- Fr4TlIBr4 (space group R3m, rhombohedral): r²SCAN+rVV10 ΔHf -1.71 eV/atom
- Mn6Zn2CN (space group P4/mmm): r2SCAN (remark: the magnetic order is undecided) maximum atomic magnetic moment μ_max 3.27 Bohr magnetons, Js 0.54 T, unsigned degree of spin polarisation at EF 15 %, magnetic energy difference ΔE = E_other − EFM (lowest-energy other order) -18 meV per magnetic atom
- BiGa(BO3)2 (space group C2): HSE06 average volume per atom 14.6 Å³ per atom
- Zr2VCr2Al (space group Cmcm, orthorhombic): r2SCAN net magnetic moment μ 0.09 μ_B/atom
- Ta5RhB4 (space group P4/mnc, tetragonal): PBE mass density 14.17 g/cm^3, formation energy ΔEcp relative to the most competing phases 107 meV/atom, cohesive energy 7.79 eV/atom, total density of states (TDOS) at EF 0.61 per eV per atom
- LiMn2VO6 (space group R3, rhombohedral): r²SCAN+rVV10 maximum atomic magnetic moment μ_max 2.81 Bohr magnetons, Js 1.01 T, magnetic energy difference ΔE = E_other − EFM (lowest-energy other order) 17 meV per magnetic atom
- CaAgBi (space group P63/mmc, hexagonal): r2SCAN mass density 7.23 g/cm^3, formation energy ΔEcp relative to the most competing phases 40 meV/atom, cohesive energy 3.02 eV/atom, total density of states (TDOS) at EF 0.03 per eV per atom
- SrZnO2 (space group Pnma, orthorhombic): r²SCAN+rVV10 ΔHf -2.38 eV/atom
- layered perovskite LiLaTiO4: PBE average volume per atom 12.5 Å³ per atom [lab value: volume = 12.28 Å³/atom (diffraction)]
- rutile MnF2: r2SCAN mass density 3.96 g/cm^3, formation energy ΔEcp relative to the most competing phases -248 meV/atom, cohesive energy 4.55 eV/atom [lab value: density = 3.98 g/cm³ (single crystal), cohesive energy = 4.44 eV per atom (heats of formation)]
- Li4VO4F (space group Cc): r2SCAN theoretical band gap 4.52 eV
- CsScCl3 (space group P63/mmc, hexagonal): r2SCAN average volume per atom 29.2 Å³ per atom [lab value: volume = 28.28 Å³/atom (diffraction)]
- CrFeAs (space group P-62m, hexagonal): r2SCAN mass density 6.97 g/cm^3, formation energy ΔEcp relative to the most competing phases 127 meV/atom, cohesive energy 3.82 eV/atom, total density of states (TDOS) at EF 0.70 per eV per atom
- HfSnO4 (space group I41/a, tetragonal): HSE06+D3 net magnetic moment μ 0.00 μ_B/atom
- Na2AgF4 (space group P21/c, monoclinic): r2SCAN energy required to liberate one F2 molecule 3.59 eV per molecule, first-step weight loss due to F2 release 8.3 %
- Li2HfIr4Al (space group I41/amd, tetragonal): PBE net magnetic moment μ 0.00 μ_B/atom
- YCu5S4 (space group P2/m, monoclinic): PBE net magnetic moment μ 0.00 μ_B/atom
- LaBiIrO6 (space group P-1, triclinic): r2SCAN ΔHf -1.72 eV/atom
- Rb2Sn2O3 (space group I213, cubic): G0W0 from r²SCAN, before the exciton theoretical QP gap Eg (G₀W₀, no e–h interaction) 2.81 eV
- BiGaO3 (space group Cm): r2SCAN clamped-ion permittivity ε∞ computed with the r2SCAN functional 5.17
- BaIrN (space group P63/mmc, hexagonal): r²SCAN+rVV10 theoretical band gap 0.00 eV
- VBr3 (space group P-1, triclinic): HSE06 decrease in HSE06 Eg on switching to the FM configuration 0.22 eV, HSE06 band gap in the ferromagnetic state 2.26 eV
- RbMnBi (space group P4/nmm, tetragonal): r²SCAN+rVV10 net magnetic moment μ 0.00 μ_B/atom
- ordered Hf0.25Ti0.75C (space group Cmmm, orthorhombic): r2SCAN mass density 7.14 g/cm^3, formation energy ΔEcp relative to the most competing phases 42 meV/atom, cohesive energy 7.32 eV/atom, total density of states (TDOS) at EF 0.13 per eV per atom